Calculated properties

Q: What does r²SCAN+D4 give for AgXeI (P4/nmm)?
A: The average volume per atom is 41.9 Å3/atom.

Task: estimate the DFT-r2SCAN result for ZnSnAs2P12 (Pnma).
Answer: average volume per atom 21.7 Å3/atom

Q: What does DFT-r2SCAN give for CoNiGa3 (P3m1)?
A: The average volume per atom is 13.5 Å3/atom.

Q: What does DFT-r2SCAN give for CsAu2Sn2 (I4/mmm)?
A: The average volume per atom is 31.6 Å3/atom.

Q: What does DFT-PBE give for Pt2AuCd (R-3m)?
A: The average volume per atom is 17.1 Å3/atom.

Q: What does r²SCAN+rVV10 give for Nb (Im-3m)?
A: The average volume per atom is 17.9 Å3/atom.
In the lab, Nb (Im-3m) shows a volume of 17.98 Å³/atom (diffraction).

Q: What does DFT-r2SCAN give for Pd2In3Sn (Pn-3m)?
A: The average volume per atom is 21.9 Å3/atom.

Q: What does DFT-r2SCAN give for Ba2NiP (Cmcm)?
A: The average volume per atom is 26.0 Å3/atom.